Simulation summary

DFT (PBE) run on TaWSe₄, sheet finished: E_f = -0.7 eV/atom
DFT (PBEsol) run on HfZr₃N₄ [Cmmm], [100]–[001] shear strain: +3.38% finished: density of electronic states g(E) within roughly 0.2 eV on either side of the Fermi level = 0.330 states/eV per atom, elastic strain energy = 10.24 meV atom⁻¹, shear stress σ_s = 8.307 GPa
SevenNet-0 (machine-learned potential) run on In₅AlP₆ [Pm], -0.5% (001) biaxial strain finished: elastic strain energy = 0.441 meV atom⁻¹, mean in-plane normal stress in the tension-positive convention = -0.561 GPa
DFT (PBE) run on Al₂In₂BiAs₂Sb [Pmm2] finished: E_f = -0.2 eV/atom
DFT (r2SCAN) run on δ-tungsten mononitride finished: average volume per atom = 10 Å³/atom [measured: volume = 10.23 Å³/atom (diffraction)]
SevenNet-0 (machine-learned potential) run on In5Ga3 [C2/m] (remark: doubtful; without LO-TO splitting) finished: highest optical phonon frequency at Γ = 109 1/cm
PBE+D3(BJ) run on In₂SbBi [P4mm], +1.5% (001) biaxial strain finished: elastic strain energy = 2.594 meV atom⁻¹, mean in-plane normal stress in the tension-positive convention = 0.941 GPa
DFT (r2SCAN) run on cristobalite-type aluminum phosphate [I4̄] finished: elastic stiffness coefficient c33 = 66.49 GPa, elastic stiffness coefficient c44 = 17.05 GPa, ν_H = 0.103, longitudinal wave velocity of the polycrystalline aggregate = 4.859 km/s, transverse acoustic velocity v_T in polycrystalline form = 3.231 km/s, Debye temperature derived from elastic moduli = 423.0 K [measured: AlPO4 (α-quartz type, P3121): Poisson's ratio = 0.09 (298 K, Hill average from single-crystal constants, ultrasonic pulse), longitudinal speed of sound = 5.29 km/s (298 K, Hill average from single-crystal constants, ultrasonic pulse), transverse speed of sound = 3.55 km/s (298 K, Hill average from single-crystal constants, ultrasonic pulse), Debye temperature = 492.5 K (298 K, from elastic constants, ultrasonic pulse)]
DFT (PBEsol) run on TaNbO₅ [I4mm], under an applied pressure of 6 GPa finished: volume strain ε_V = -3.852 %
PET-OMat-S (machine-learned potential) run on InGaAl₄N₆ [P3m1], +1.5% equibiaxial strain in (0001), other strain components zero finished: elastic strain energy = 6.751 meV atom⁻¹, mean in-plane normal stress in the tension-positive convention = 5.975 GPa
PET-OMAD-S (machine-learned potential) run on KAg₂BN₂ [I4/mmm] finished: E_f = 0.1 eV/atom
CHGNet 0.3.0+D3(BJ) (machine-learned potential) run on AuHO [Aem2], -2.4% (100) biaxial strain finished: elastic strain energy = 4.036 meV atom⁻¹, mean in-plane normal stress in the tension-positive convention = -2.334 GPa
optB86b-vdW run on GeZrCSn [R3m] finished: density of electronic states g(E) within roughly 0.2 eV on either side of the Fermi level = 0.390 states/eV per atom, average Fermi velocity = 6.760 10⁵ m/s
SevenNet-0 (machine-learned potential) run on Eu₂TeSe [R3̄m] finished: lowest zone-center optical phonon frequency (negative if imaginary) = 61.91 1/cm
PBEsol+D3(BJ) run on Au₂In [I4/mmm] finished: density of electronic states g(E) within roughly 0.2 eV on either side of the Fermi level = 0.290 states/eV per atom
DFT-LDA run on CdNi2Br6, sheet, +2% uniaxial strain in its plane, at right angles to a shortest lattice vector, other dimensions held finished: E_vac − E_CBM = 5.4 eV